Within r²SCAN, BaSrAu2Sn [C2] (Imm2 order with 100% unlike pairs) is found to have an electronic DOS in a window of about ±0.4 eV centered on the Fermi energy of 0.338 states/eV per atom.

Sr4SiGeO8 [Cmmm] was studied in GGA-PBEsol, where its mean atomic volume equals 12 Å³ per atom.

Co2Sn3 [C2/m] was studied in r²SCAN, where its electronic DOS in a window of about ±0.4 eV centered on the Fermi energy equals 0.601 states/eV per atom and its relative energy vs. the P63/mmc polymorph equals 102.3 meV/atom.

PbTiGeO5 [C2/c] was studied in GGA-PBEsol, where its direction-averaged hole mass mh (harmonic mean) equals 0.796 m_e.

Ni4In5 [I4/mmm] was studied in r²SCAN, where its D_calc equals 8.977 g/cc, its average nearest-neighbor distance equals 2.664 angstrom, its lattice parameter a equals 8.339 angstrom, its lattice parameter c equals 4.303 angstrom and its average In-site bond length (12 nearest neighbors) equals 2.903 angstrom.

Within HSEsol, PtIn4 [Im-3m] is found to have a c11 of 112.9 GPa, a c12 of 55.52 GPa and a c44 of 26.41 GPa.

C6H14As4O4Te2 [P-1] was studied in SOGGA11 (remark: doubtful: it includes the strain energy of another functional's geometry), where its ΔHf equals 0.1 eV per atom.

Within r²SCAN, ordered SrMg0.25Zn0.75 [Cmmm] is found to have an electronic DOS in a window of about ±0.4 eV centered on the Fermi energy of 0.734 states/eV per atom and an energy relative to the ordered P4/mmm structure of -12.67 meV/atom.

Within DFT-LDA, LaFe2Sn [P6_3/mmc] is found to have a c13 of 52.63 GPa, a c33 of 101.9 GPa, a c44 of 31.22 GPa, a highest spin moment of any atom of 1.627 μB, a magnetocrystalline anisotropy energy (MAE, easy axis positive) of 0.108 meV/atom and a uniaxial magnetocrystalline anisotropy constant Ku (positive for easy axis) of 0.870 MJ/m³.

NaInMoF6 [P312] (on the lattice of NaInTiF6) was studied in TASK, where its total magnetic moment per atom equals 0.2 μB/atom.

RbAlSbH [P6_3mc] was studied in GGA-PBEsol (remark: without LO-TO splitting), where its highest Γ-point phonon frequency equals 1605 cm⁻¹.

LiLa2FeO6 [R-3] (-2% biaxial strain in the (11-20) plane) was studied in HSE (remark: not the ground state), where its total magnetic moment per atom equals 0.3 μB/atom.

Within rev-vdW-DF2, BiSb3S2Se2Te2 [Pm] (-3.6% uniaxial strain along [100], other dimensions held) is found to have a strain energy per atom of 9.220 meV/atom and a σ (uniaxial, tension positive) of -2.865 GPa.

Measurements on PdCu4 (P42/m) find a volume of 12.44 Å³/atom (diffraction). PdCu4 [P4_2/m] was studied in EAM (force field), where its mean atomic volume equals 13 Å³ per atom.

Within HSE, K2BaTa2O7 [I4/mmm] is found to have a calculated energy gap of 3.6 eV.

Rb2UO4 [I4/mmm] was studied in SevenNet-0 (machine-learned potential), where its mean atomic volume equals 20 Å³ per atom.

Within CHGNet 0.3.0 (machine-learned potential), ordered Ga0.75Al0.25P0.25As0.75 [P3m1] is found to have a mean atomic volume of 23 Å³ per atom.

ordered Hf0.5Ti0.5SSe [P2/m] was studied in SevenNet-0 (machine-learned potential) (remark: doubtful: it includes the strain energy of another functional's geometry), where its ΔHf equals -1.3 eV per atom.

Rb2SiH6 [Fm-3m] was studied in RPA@r2SCAN, where its ΔHf equals -0.2 eV per atom.

In the lab, unstrained Ba2MnP2O8 (P21/c) shows a volume of 14.89 Å³/atom (diffraction). Ba2MnP2O8 [C2/m] (+1.6% biaxial strain in the (001) plane) was studied in GGA-PBEsol, where its mean atomic volume equals 16 Å³ per atom.

In experiments on BN (P63/mmc), the volume is 9.04 Å³/atom (diffraction). h-BN [P6_3/mmc] was studied in GFN1-xTB (tight binding), where its mean atomic volume equals 9 Å³ per atom.

Within r²SCAN, ordered In0.4Al0.6As0.2Sb0.8 [Cm] is found to have a direction-averaged hole mass mh (harmonic mean) of 0.159 m_e.

Mg6SnSiNF [F-43m] (-1.6% uniaxial strain along [111]) was studied in GGA-PBEsol, where its calculated energy gap equals 0.0 eV.

Experimentally, C14H4F6N4 (P-1) has a volume of 11.05 Å³/atom (100 K, diffraction). C14H4F6N4 [P-1] was studied in r2SCAN+D3(BJ), where its mean atomic volume equals 11 Å³ per atom.